Sr2Pt4Ga3Bi in C222 | r²SCAN | a-axis lattice constant 6.377 Å | length of lattice vector b 6.385 Å | c 10.38 Å
Hf2GeSiO8 in Cmm2 | GGA-PBEsol | a-axis lattice constant 6.428 Å | length of lattice vector b 6.473 Å | c 6.051 Å
Sr2CuPAs in Cmc21 | r²SCAN | a-axis lattice constant 4.048 Å | length of lattice vector b 16.97 Å | c 7.687 Å | density 4.336 g cm⁻³ | ⟨dNN⟩ 2.612 Å | avg. distance from Cu to its 3 NNs 2.312 Å
Ca4Sb2S in I-42d, Bi_Sb, 1 out of 8 | HSE | a-axis lattice constant 9.161 Å | c 9.569 Å | mean distance between the dopant and its 8 nearest neighbours 3.269 Å | relative change in volume per atom 0.797 %
LaVO4 in P21/c, Cd substituting for V, 1 in 4 | HSE | a-axis lattice constant 6.887 Å | length of lattice vector b 7.245 Å | c 8.344 Å | mean distance between the dopant and its 4 nearest neighbours 2.268 Å | relative change in volume per atom 2.935 %
CrB-type NbB in Cmcm, Mg substituting for Nb, 1 in 14 | r²SCAN | a-axis lattice constant 3.308 Å | length of lattice vector b 8.759 Å | c 3.154 Å | mean distance between the dopant and its 7 nearest neighbours 2.474 Å | relative change in volume per atom 0.053 %
calcium gallium oxide (Ca2Ga2O5) in Ima2, Cd_Ga (4-fold site), 12.5% Cd substitution | r²SCAN | a-axis lattice constant 14.83 Å | length of lattice vector b 5.590 Å | c 5.348 Å | mean distance between the dopant and its 4 nearest neighbours 2.134 Å | relative change in volume per atom 1.976 %
AlB2-type CrB2 in P6/mmm, Sc_Cr, 1 out of 8 | r²SCAN | a-axis lattice constant 2.991 Å | c 3.119 Å | mean distance between the dopant and its 12 nearest neighbours 2.370 Å | relative change in volume per atom 2.896 %
Zn2PN3 in Cmc2_1, Pb_Zn, 1 out of 12 | HSE | a-axis lattice constant 9.485 Å | length of lattice vector b 5.550 Å | c 4.964 Å | mean distance between the dopant and its 4 nearest neighbours 2.388 Å | relative change in volume per atom 3.904 %
InTeS in P2_1/c | r²SCAN | a-axis lattice constant 7.180 Å | length of lattice vector b 5.152 Å | c 9.175 Å | density 5.372 g cm⁻³ | ⟨dNN⟩ 2.641 Å | ∠(a, c) of the conventional cell 90.02 degrees
U2Co2In in P4/mbm | GGA-PBEsol | a-axis lattice constant 7.325 Å | c 3.231 Å | density 13.58 g cm⁻³ | ⟨dNN⟩ 2.684 Å | closest atom–atom distance 2.640 Å; vs measured: a = 7.361 Å (X-ray diffraction)
Sc2Ge2Te5 in R3m | r2SCAN+rVV10 | a-axis lattice constant 4.082 Å | c 54.27 Å
spinel MgV2O4, Ca_V, 12.5% Ca substitution | r²SCAN (remark: not the ground state) | a-axis lattice constant 8.479 Å | mean distance between the dopant and its 6 nearest neighbours 2.242 Å | relative change in volume per atom 3.101 %
TaWS2Se2 in P3m1, Sb substituting for W, 1 in 4 | r2SCAN+D3(BJ) | a-axis lattice constant 3.396 Å | c 12.52 Å | mean distance between the dopant and its 6 nearest neighbours 2.635 Å | relative change in volume per atom 4.203 %
FeSi4P4 in P1, Rh_Fe, 1 out of 4 | r²SCAN | a-axis lattice constant 4.894 Å | length of lattice vector b 5.572 Å | c 6.098 Å | mean distance between the dopant and its 6 nearest neighbours 2.395 Å | relative change in volume per atom 1.455 %
Zn7Al in P-6m2 | r²SCAN | a-axis lattice constant 5.179 Å | c 5.151 Å
Hf3Sn2S7Se3 in P3m1, As_Se (site 3 of 3), 1 out of 9 | r2SCAN+D3(BJ) | a-axis lattice constant 3.679 Å | c 30.22 Å | mean distance between the dopant and its 3 nearest neighbours 2.691 Å | relative change in volume per atom -0.100 %
V-W-Pt compound VWPt6 in P-6m2, Au_Pt (site 2 of 2), 1 out of 18 | r²SCAN | a-axis lattice constant 5.493 Å | c 4.603 Å | mean distance between the dopant and its 12 nearest neighbours 2.798 Å | relative change in volume per atom 0.556 %
Ba2TeS4 in P21/m, P substituting for S (site 1 of 3), 1 in 16 | r²SCAN | a-axis lattice constant 7.223 Å | length of lattice vector b 6.708 Å | c 9.093 Å | mean shortest interatomic distance from the doping site 2.414 Å | relative change in volume per atom 0.632 %
hafnium indium nitride (Hf6In2N) in P-3m1 | r²SCAN | a-axis lattice constant 6.286 Å | c 5.130 Å | density 12.43 g cm⁻³ | ⟨dNN⟩ 2.437 Å | closest atom–atom distance 2.237 Å
strontium chromium oxide (Sr3Cr2O8) in C2 | r²SCAN | a-axis lattice constant 9.632 Å | length of lattice vector b 5.556 Å | c 7.442 Å | density 4.569 g cm⁻³ | ⟨dNN⟩ 1.872 Å | ∠(a, c) of the conventional cell 115.4 degrees
calcium nickel oxide (CaNi4O8) in R-3m, F_O (site 1 of 2), 1 out of 16 | r²SCAN | a-axis lattice constant 5.685 Å | c 16.55 Å | mean distance between the dopant and its 3 nearest neighbours 2.078 Å | relative change in volume per atom -0.339 %
Na3CrO4, (100) film, about 10 Å thick (on the ordered crystal's own axes) | GGA-PBEsol | a-axis lattice constant 5.018 Å | length of lattice vector b 9.320 Å | ⟨dNN⟩ 1.907 Å | separation of the outermost nuclei along the surface normal 9.066 Å
FeC6N6H8O2 in C2/m | rVV10 | a-axis lattice constant 12.07 Å | length of lattice vector b 7.451 Å | c 6.367 Å